Within DSH, CaMg$_2$Bi$_2$ (P$\bar{3}$m1, No. 164) (under 1 GPa pressure) is found to have a theoretical minimum vertical band gap of 1.153 eV. Within B1WC, stannite Cu2CdSnS4 (I-42m) is found to have a theoretical minimum vertical band gap of 1.105 eV. Experiment gives Cu2CdSnS4 (I-42m) a band gap of 1.45 eV. Within DD-PBE0, wurtzite MgSe ([11$\bar{2}$0] axis strained uniaxially by -0.75%) is found to have a theoretical minimum vertical band gap of 4.102 eV. Experiment gives unstrained MgSe (zinc blende, F-43m) a band gap of 4.05 eV (300 K). Sr$_2$AlNbO$_6$ (Fm$\bar{3}$m, No. 225) (under biaxial strain of -1% in the (001) plane) was studied in GGA-PBEsol, where its theoretical minimum vertical band gap equals 2.989 eV. Within evGW0@r2SCAN, Rb$_5$NaSOTe (P4mm, No. 99) is found to have a theoretical minimum vertical band gap of 2.467 eV. CdZn$_2$S$_3$ (I$\bar{4}$m2, No. 119) was studied in GW (G0W0 from PBE), where its theoretical minimum vertical band gap equals 2.620 eV. CsTlIn$_2$I$_4$ (P2/m, No. 10) ([010] axis strained uniaxially by +0.5%) was studied in GGA-PBEsol, where its theoretical minimum vertical band gap equals 1.840 eV. Within HSE12, YAgSe$_2$ (C2/m, No. 12) (under biaxial strain of -0.5% in the (010) plane) is found to have a theoretical minimum vertical band gap of 2.948 eV. Within GGA-PBEsol, Cd$_3$Mg$_2$SeTe$_4$ (I$\bar{4}$m2, No. 119) is found to have a theoretical minimum vertical band gap of 1.026 eV. Within DFT-LDA, MgS$_2$ (Pnnm, No. 58) (lattice parameters set to MgSe$_2$ values) is found to have a theoretical minimum vertical band gap of 1.733 eV. Cs$_2$LiInCl$_6$ (Fm$\bar{3}$m, No. 225) was studied in DD-r2SCANH, where its theoretical minimum vertical band gap equals 6.007 eV. LaInAl$_2$N$_4$ (I$\bar{4}$, No. 82) (lattice parameters set to YInAl$_2$N$_4$ values) was studied in HSE, where its theoretical minimum vertical band gap equals 2.640 eV.